First-principles data

[DFT-r2SCAN] HfO₆Pb₂Zr [I4mm], +1% biaxial strain in the (110) plane: calculated smallest direct gap = 3.105 eV
[PBE0@PBE] Ba3ZrHf2O9 [P4/mmm], on the lattice of Pb3ZrHf2O9: calculated smallest direct gap = 6.147 eV
[HSE06@PBE] Br₂LiTl [P4/mmm]: calculated smallest direct gap = 2.846 eV
[PBEsol+D3(BJ)] orthorhombic GeN₂Zn [Pna2₁]: calculated smallest direct gap = 1.869 eV [lab value: band gap = 3.3 eV (approximate value)]
[DFT-PBE] HfSiO4 [Cmmm], +2.4% biaxial strain in the (001) plane: calculated smallest direct gap = 1.768 eV
[DFT-HSE06] HfZrSiO6 [P3m1], on the lattice of HfZrTiO6: calculated smallest direct gap = 3.906 eV
[DFT-HSE06] ordered In₀.₅Ga₀.₅Se [Cm]: calculated smallest direct gap = 1.137 eV
[HSE06@PBE] GeSb₂Te₄, 2D form, +1% uniaxial strain along a shortest lattice vector: calculated smallest direct gap = 1.187 eV
[DFT-r2SCAN] S₂Ti, 2D form, on the lattice of ZrS2: calculated smallest direct gap = 0.906 eV
[PW91] Li₂NbO₆Ta [R3]: calculated smallest direct gap = 3.499 eV
[TPSS] HORb [Cmcm], +1.5% shear strain between [010] and [001] (remark: doubtful: it relaxed to a cell whose proportions differ from the given one's by over 8%): calculated smallest direct gap = 3.239 eV
[B3PW91] CsCl-type ITl: calculated smallest direct gap = 3.057 eV [lab value: ITl (Cmcm): band gap = 2.87 eV (single crystal, 2 K, polarised reflectance)]
[HSE06@PBE] ordered Sn₀.₅Si₀.₅O₂ [C2]: calculated smallest direct gap = 4.141 eV
[DFT-PBE] AlGa₂In₃N₆ [Cm], -1% uniaxial strain along [001]: calculated smallest direct gap = 0.605 eV
[PBE0@PBE] Al₂O₆SrZr [Imm2], at 1.5 GPa: calculated smallest direct gap = 6.189 eV
[DFT-r2SCAN] KF [Fm-3m], +1% uniaxial strain along [111]: calculated smallest direct gap = 6.887 eV [lab value: unstrained KF (Fm-3m): band gap = 10.8 eV]